Simulation summary

Task: estimate the PBEsol result for Cd2HgF6 in P-3m1 (+3% biaxial strain in the (0001) plane).
Answer: atomic volume 14 Å³ per atom

Q: What does r²SCAN+rVV10 give for Zr2Sn2S7Se in P3m1 (at 0.5 GPa)?
A: The atomic volume is 23 Å³ per atom.

Task: estimate the PBE+U result for BaMnNiF₇ in C2, No. 5.
Answer: magnetic moment 0.2 Bohr magnetons per atom

Task: estimate the PBEsol result for C15 CaAl2 in Fd-3m.
Answer: formation energy from the elements -0.3 eV atom⁻¹
In the lab, CaAl2 (Fd-3m) shows a formation enthalpy of -100 kJ/mol.

Q: What does GFN1-xTB (tight binding) give for PbGe₉ in R3m, No. 160?
A: The DOS within ~0.2 eV of E_F is 0.083 states/eV per atom.

Task: estimate the PBE result for cubic germanium(II) telluride in Fm-3m, No. 225.
Answer: theoretical minimum direct band gap 0.377 eV

Q: What does PBE give for CsRbFCl in P4mm, No. 99?
A: The unit-cell parameter a is 4.465 Å, the c-axis length is 7.153 Å, the ρ_calc is 3.177 g/cm³, the avg. NN distance r_NN is 2.947 Å, the shortest Rb nearest-neighbour distance is 2.698 Å and the maximum distance from Rb to its first-shell neighbors is 2.698 Å.

Task: estimate the r2SCAN result for W in Im-3m.
Answer: atomic volume 16 Å³ per atom
Measurements on W (Im-3m) find a volume of 15.85 Å³/atom (298 K, diffraction).

Q: What does SevenNet-0 (machine-learned potential) give for diindium trioxide in Pbcn, No. 60?
A: The total energy with respect to the Ia-3 structure is 48.90 meV atom⁻¹.

Q: What does B3LYP give for sodium monoxide in Fm-3m, No. 225 (+1.2% uniaxial deformation along [111])?
A: The theoretical minimum direct band gap is 3.676 eV.

Q: What does MACE-MPA-0 (machine-learned potential) give for InGa2AlS6 in R3?
A: The bulk elastic modulus is 78 GPa.

Task: estimate the PBEsol result for PdBi in P63/mmc (remark: without LO-TO splitting).
Answer: top zone-centre optical mode 189 cm⁻¹